Computed values

Within r²SCAN+rVV10, the lanthanum tungsten arsenide LaW2As5 (Pm, no. 6) is found to have a mean atomic volume of 20.9 Å^3/atom.

Within r²SCAN+rVV10, the sodium tantalum tungsten nitride NaTaWN4 (Pnma, no. 62) is found to have a mean atomic volume of 12.7 Å^3/atom.

BBi (P-1) was studied in r²SCAN+rVV10, where its mean atomic volume equals 21.9 Å^3/atom.

Within r2SCAN, Ta3In intermetallic (Pm-3n, no. 223) is found to have a mean atomic volume of 18.6 Å^3/atom.

the cesium mercury fluoride CsHgF2 (P4/nmm, no. 129) was studied in r2SCAN, where its mean atomic volume equals 24.4 Å^3/atom.

the strontium molybdenum oxide SrMo5O8 (P21/c, no. 14) was studied in r2SCAN, where its mean atomic volume equals 11.7 Å^3/atom.

Within r²SCAN+rVV10, Cu2HfRuS5 (Pnma) is found to have a mean atomic volume of 17.6 Å^3/atom.

Within r2SCAN, SrCuC (P1) is found to have a mean atomic volume of 17.8 Å^3/atom.

Within r²SCANh, FeMnNiZnSm2Ba2O10 (P-4m2, no. 115) is found to have a mean atomic volume of 13.0 Å^3/atom.

the nickel molybdenum nitride Ni3Mo2N4 (R-3m, no. 166) was studied in r2SCAN, where its mean atomic volume equals 9.6 Å^3/atom.

Within r²SCANh, Li5GaS4 (P-42m) is found to have a mean atomic volume of 17.1 Å^3/atom.

Ni2Si3O6(CO3)2 (C2/m) was studied in r²SCAN+U, where its mean atomic volume equals 9.6 Å^3/atom.

Within HSE06, CrSe (I4/mmm) is found to have a mean atomic volume of 25.4 Å^3/atom. As measured, CrSe (P63/mmc) has a volume of 17.69 Å³/atom (diffraction).

MgGe2Bi2 (P1, no. 1) was studied in r²SCAN+rVV10, where its mean atomic volume equals 27.9 Å^3/atom.

Within r2SCAN, the gallium molybdenum oxide GaMo3O6 (P1, no. 1) is found to have a mean atomic volume of 14.9 Å^3/atom.

Within r²SCAN+rVV10, HfZrSnO5 (P21/c) is found to have a mean atomic volume of 13.0 Å^3/atom.

V5Mn2Zn3 (C2/m) (no spin) was studied in r2SCAN, where its mean atomic volume equals 12.7 Å^3/atom.

SrGeO2 (P-1, no. 2) was studied in r2SCAN, where its mean atomic volume equals 16.4 Å^3/atom.

Within r²SCAN+rVV10, MnCuZnP2 (P1) is found to have a mean atomic volume of 14.3 Å^3/atom.

Within r2SCAN, PtSr3N2S2 (P1, no. 1) is found to have a mean atomic volume of 24.5 Å^3/atom.

AlGe2MoN5 (Cmc21) was studied in r2SCAN, where its mean atomic volume equals 10.9 Å^3/atom.

the strontium vanadium silicide SrV3Si2 (C2/m, no. 12) was studied in r2SCAN, where its mean atomic volume equals 20.1 Å^3/atom.

Ge3As2Se3 (R3m, no. 160) was studied in r²SCAN+rVV10, where its mean atomic volume equals 23.1 Å^3/atom.

the yttrium indium hafnium telluride YInHfTe5 (P1, no. 1) was studied in r²SCAN+rVV10, where its mean atomic volume equals 34.4 Å^3/atom.

the tin tungsten oxide Sn2WO7 (Pmma, no. 51) was studied in r²SCAN+rVV10, where its mean atomic volume equals 13.5 Å^3/atom.

BaTaAg (P-4m2) was studied in r2SCAN, where its mean atomic volume equals 30.1 Å^3/atom.

Within r²SCAN+U+rVV10, the titanium tin oxide Ti2SnO4 (Imm2, no. 44) is found to have a mean atomic volume of 13.1 Å^3/atom.

Within r2SCAN, Dy2MgS4 (I-42d) is found to have a mean atomic volume of 20.4 Å^3/atom.

Within r²SCAN+rVV10, the nickel cobalt molybdenum sulfide NiCoMoS4 (Pm, no. 6) is found to have a mean atomic volume of 16.0 Å^3/atom.

half-Heusler NiVSb was studied in r2SCAN, where its mean atomic volume equals 16.8 Å^3/atom.

Within r2SCAN, BaSm2CuO5 (P4/mbm) is found to have a mean atomic volume of 14.1 Å^3/atom. Experimentally, BaSm2CuO5 (Pnma) has a volume of 14.42 Å³/atom (diffraction).

Within r²SCAN+U, the magnesium vanadium oxide MgVO2 (Fd-3m, no. 227) is found to have a mean atomic volume of 9.7 Å^3/atom.